Simulation summary

Pt3VZn2 (space group P4/mmm, #123) was studied in SevenNet-l3i5 (machine-learned potential), where its volume equals 15 Å3/atom. Within MACE-MPA-0 (machine-learned potential), CrH3Li3O3 (space group R3, #146) is found to have a volume of 10 Å3/atom. Within PET-OMat-S (machine-learned potential), Co4NiCu5 (space group Cm) is found to have a volume of 11 Å3/atom. Within rev-vdW-DF2, PtSSe (space group P3m1, #156) (-3% equibiaxial strain in (0001)) is found to have a volume of 20 Å3/atom. Mg3S2Te (space group Immm, #71) was studied in r2SCAN-L, where its volume equals 20 Å3/atom. Within HISS, CoCu2PtSn2Zr2 (space group P-4m2, #115) is found to have a volume of 16 Å3/atom. Ca2PtZn2 (space group Immm, #71) was studied in PET-OMat-S (machine-learned potential), where its volume equals 22 Å3/atom. CsCl-type InPd was studied in HSE06, where its volume equals 18 Å3/atom. ZrNbMo2N4 (space group P-3m1) was studied in MACE-MPA-0 (machine-learned potential), where its volume equals 11 Å3/atom. Within rev-vdW-DF2, 2H-NbS2 (space group P63/mmc, #194) is found to have a volume of 19 Å3/atom. Measurements on Eu3Rh8B6 (Fmmm) find a volume of 13.71 Å³/atom (diffraction). Within PBE+U, Eu3Rh8B6 (space group Fmmm) is found to have a volume of 14 Å3/atom. Within r2SCAN, Hg6Mg2Sr (space group Immm, #71) (+2.4% equibiaxial strain in (001)) is found to have a volume of 26 Å3/atom.